Calculated properties

Crystal; Space group; Case; Functional; Remark; Result; measured
PtCoNi2; R3m; -; EAM (force field); -; mean atomic volume 11.9 Å^3/atom; -
silver cobalt aluminum oxide (AgCo2AlO4); C2/m; -; DFT (PBE); -; DOS near EF (about ±0.2 eV) 0.301 states/eV per atom; -
HfMoCSi; R3m; -; SevenNet-l3i5 (machine-learned potential); -; "arithmetic mean of the Voigt and Reuss shear moduli 69.63 GPa; aggregate Young's modulus Y (VRH) 185.6 GPa; c11 266.6 GPa; c12 115.3 GPa; c13 154.1 GPa; c33 298.9 GPa"; -
AgO4I; I-42m; +0.8% biaxial strain in the (001) plane; HSE06@PBE; -; calculated Eg 1.74 eV; unstrained AgO4I (I41/a): band gap 1.69 eV (direct)
Co-Ru-V compound CoRuV4; P4/mmm; -; AM05; doubtful: it includes the strain energy of another functional's geometry; formation energy 0.44 eV per atom; -
Ge2Ga2Te5; P-3m1; (0001) biaxial strain, ε = -1%; rev-vdW-DF2; -; "lattice parameter a 4.080 Å; c lattice constant 16.77 Å; calculated density 6.335 g/cc; mean nearest-neighbor separation 2.830 Å; minimum distance from Ga to its nearest neighbors 2.734 Å; longest Ga–X distance (X = first-shell neighbor) 3.082 Å"; -
zinc sulfide (ZnS); P3m1; ε_[1-100] = +0.8%, uniaxial; Stillinger-Weber (force field); -; mean atomic volume 19.8 Å^3/atom; unstrained ZnS (8-layer polytype, P63mc): volume 19.71 Å³/atom (diffraction)
molybdenum tantalum telluride (MoTaTe4); P-6m2; +2% equibiaxial strain in (0001), other strain components zero; DFT (PBEsol); -; DOS near EF (about ±0.2 eV) 0.531 states/eV per atom; -
Hf5WCN5; P3m1; at 8 GPa; DFT (PBE); -; mean atomic volume 11.3 Å^3/atom; -
TaWMo2Se8; Pmm2; -; DFT (LDA); doubtful: it includes the strain energy of another functional's geometry; formation energy -0.71 eV per atom; -
Sr2HfTiO6; I4/m; -; DFT (r2SCAN); doubtful; effective mass of electrons 0.82 m_e; -
cadmium tin oxide (CdSnO2); P4/nmm; at 1.5 GPa; HSEsol; -; calculated Eg 1.65 eV; -
Ca2H3PO6; P-62m; -; DFT (PBEsol); without LO-TO splitting; highest Γ-point phonon frequency 3729 cm-1; -
Ir-Al compound IrAl2; P4/mmm; (001) biaxial strain, ε = +1%; DFT (PBE); -; "DOS near EF (about ±0.2 eV) 0.338 states/eV per atom; mean magnitude of the group velocity on the Fermi surface 8.132 10⁵ m/s; strain energy per atom 2.902 meV/atom; average in-plane normal stress (+ tensile, − compressive) 2.729 GPa"; -
TaAs; I41md; -; DFT (PBE); -; mean atomic volume 17.6 Å^3/atom; -
NbVO5; Pnma; -; PBE+U; -; mean atomic volume 17.3 Å^3/atom; -